We ran DFT (PBEsol) on Na2Li2HfO4 [C2/m, #12] and found that its calculated widest band gap in the vicinity of the Fermi level is 3.310 eV and its calculated electronic gap between occupied and empty levels is 3.310 eV.
We ran HSE06 hybrid DFT on the point defect Sn_P (next to 1 Ga and 3 In) in In4GaP2As3 [P1, #1] (1 in 6) and found that its calculated widest band gap in the vicinity of the Fermi level is 0.385 eV and its calculated electronic gap between occupied and empty levels is 0.000 eV.
When NaSr4B3N6 [Im-3m, #229] is calculated with SCAN+rVV10, the calculated widest band gap in the vicinity of the Fermi level is 2.356 eV and the calculated electronic gap between occupied and empty levels is 2.356 eV.
When the point defect O_N (next to 1 Ge and 3 Si) in SnGe2Si3N8 [R-3m, #166] (1 in 16) is calculated with HSE06 hybrid DFT (remark: doubtful: the cell isn't fully relaxed), the calculated widest band gap in the vicinity of the Fermi level is 0.809 eV, the calculated electronic gap between occupied and empty levels is 0.727 eV, the M_tot per cell is 1 Bohr magnetons and the largest single-site spin moment (m_max) is 0.179 Bohr magnetons.
We ran HSE06 hybrid DFT on Al3AsSb2 [P63mc, #186] and found that its calculated widest band gap in the vicinity of the Fermi level is 0.985 eV and its calculated electronic gap between occupied and empty levels is 0.985 eV.
We ran PBEsol+U on the point defect Os_Ru in BaRuO4F [C2/m, #12] (1 in 4) and found that its calculated widest band gap in the vicinity of the Fermi level is 1.797 eV and its calculated electronic gap between occupied and empty levels is 0.000 eV.
When a neutral Nb interstitial in Ag3NbSe2Te2 [Cmm2] (32-atom cell) is calculated with r2SCAN meta-GGA, the calculated widest band gap in the vicinity of the Fermi level is 0.453 eV and the calculated electronic gap between occupied and empty levels is 0.453 eV.
When Ga2Al4P3Sb3 [Pm, #6] is calculated with HSE06 hybrid DFT, the calculated widest band gap in the vicinity of the Fermi level is 0.787 eV and the calculated electronic gap between occupied and empty levels is 0.787 eV.
We ran LAK on the point defect V_Ga^{0} (site 2 of 6) in InGa6AlP8 [P1, #1] (32-atom cell) and found that its calculated widest band gap in the vicinity of the Fermi level is 0.589 eV and its calculated electronic gap between occupied and empty levels is 0.000 eV.
We ran HSE12s on the point defect Pb_Sn in SnTi3O7 [P21/m, #11] (1 in 4) and found that its calculated widest band gap in the vicinity of the Fermi level is 2.709 eV and its calculated electronic gap between occupied and empty levels is 2.709 eV.
We ran GW (G0W0 from r2SCAN) on SrGe2O5 [C2/c, #15] and found that its calculated widest band gap in the vicinity of the Fermi level is 4.964 eV and its calculated electronic gap between occupied and empty levels is 4.964 eV.
We ran HSE06 hybrid DFT on Co substituting for Pb in α-PbO2 [Pbcn] (1 in 8) and found that its calculated widest band gap in the vicinity of the Fermi level is 0.494 eV, its calculated electronic gap between occupied and empty levels is 0.494 eV, its M_tot per cell is 5 Bohr magnetons and its largest single-site spin moment (m_max) is 3.277 Bohr magnetons. Measurements on undoped PbO2 (β, P42/mnm) find an optical gap of 1.7 eV.
We ran HSE06 hybrid DFT on In2GaP3 [P21, #4] and found that its calculated widest band gap in the vicinity of the Fermi level is 1.674 eV and its calculated electronic gap between occupied and empty levels is 1.674 eV.
When the point defect P_Te in Ag2CdSiS3Te [Cm, #8] (1 in 4) is calculated with r2SCAN+rVV10, the calculated widest band gap in the vicinity of the Fermi level is 0.975 eV and the calculated electronic gap between occupied and empty levels is 0.000 eV.
We ran GW (G0W0 from r2SCAN) on the point defect Se_Te^{0} in CdZn2SeTe2 [C222, #21] (24-atom cell) and found that its calculated widest band gap in the vicinity of the Fermi level is 0.697 eV and its calculated electronic gap between occupied and empty levels is 0.697 eV.
We ran DFT (PBEsol) on the point defect Se_i^{0} in Zn6S5Se [C2, #5] (36-atom cell) and found that its calculated widest band gap in the vicinity of the Fermi level is 1.533 eV and its calculated electronic gap between occupied and empty levels is 1.533 eV.
When the point defect V_Se^{0} in PbSe [P-3m1, #164] (36-atom cell) is calculated with M06-SX (remark: doubtful: the cells may differ in a second way, such as a distortion that only some of them made, so their differences needn't come from the stated change), the calculated widest band gap in the vicinity of the Fermi level is 0.498 eV and the calculated electronic gap between occupied and empty levels is 0.498 eV. Experiment gives undoped PbSe (phase not stated) a band gap of 0.26 eV (300 K, thermal band gap).
We ran r2SCAN+rVV10 on Co substituting for Cr in TlCrO2Cl2 [Pmm2] (1 in 4) and found that its calculated widest band gap in the vicinity of the Fermi level is 0.815 eV and its calculated electronic gap between occupied and empty levels is 0.073 eV.
When the point defect Ge_C in CsPbCO3F [P-6m2, #187] (1 in 6) is calculated with rev-vdW-DF2 (remark: doubtful: the cell's symmetry or starting geometry may have kept it from a lower structure), the calculated widest band gap in the vicinity of the Fermi level is 3.465 eV and the calculated electronic gap between occupied and empty levels is 3.465 eV. In experiments on undoped CsPbCO3F (P-6m2), the band gap is 4.1 eV (experimental value quoted from Tran et al. 2014).
We ran TM on Ru2As3P [Pm, #6] (remark: doubtful: the k-points may have missed a band edge, or a crossing of bands) and found that its calculated widest band gap in the vicinity of the Fermi level is 0.449 eV and its calculated electronic gap between occupied and empty levels is 0.449 eV.
We ran r2SCAN+D4 on the point defect V_Cs^{0} in Cs2SrCdCl6 [Fm-3m, #225] (30-atom cell) and found that its calculated widest band gap in the vicinity of the Fermi level is 4.910 eV and its calculated electronic gap between occupied and empty levels is 0.000 eV.
We ran HSE06+D3(BJ) on the point defect V_Se^{0} (site 2 of 2) in ZrSe2Br2 [C2/m, #12] (30-atom cell) and found that its calculated widest band gap in the vicinity of the Fermi level is 2.118 eV and its calculated electronic gap between occupied and empty levels is 2.118 eV.
We ran B1WC on the point defect I_Br (site 1 of 8) in RbBr4 [P1, #1] (1 in 24) and found that its calculated widest band gap in the vicinity of the Fermi level is 2.952 eV and its calculated electronic gap between occupied and empty levels is 2.952 eV.
When the point defect N_O in Cs2Li3GaO4 [Ibam, #72] (1 in 16) is calculated with CAM-B3LYP, the calculated widest band gap in the vicinity of the Fermi level is 5.923 eV, the calculated electronic gap between occupied and empty levels is 5.923 eV, the M_tot per cell is 1 Bohr magnetons and the largest single-site spin moment (m_max) is 0.569 Bohr magnetons.